DFT results

Q: What does WC give for antiperovskite SnCa3O in Pm-3m, cubic (uniaxial strain ∥ [111]: -0.75%)?
A: The average volume per atom is 21.7 Å³/atom.
As measured, unstrained SnCa3O (Pm-3m) has a volume of 22.59 Å³/atom (diffraction).

Task: estimate the PBEsol result for Pb2Sn2SeS3 in Cmmm (+0.5% uniaxial strain along [001]).
Answer: average volume per atom 25.4 Å³/atom

Task: estimate the vdW-DF2 result for Pd3SrB in Imma, orthorhombic.
Answer: average volume per atom 20.2 Å³/atom

Task: estimate the PBEsol+D3(BJ) result for Ga2TeS in R3m (-2% uniaxial strain along [1-100]).
Answer: average volume per atom 24.0 Å³/atom